Simulation summary

crystal	space group	lab value	theory	V/N [Å3/atom]
MnP-type PdGe	Pnma	volume = 15.75 Å³/atom (diffraction)	DFT-PBEsol	15.8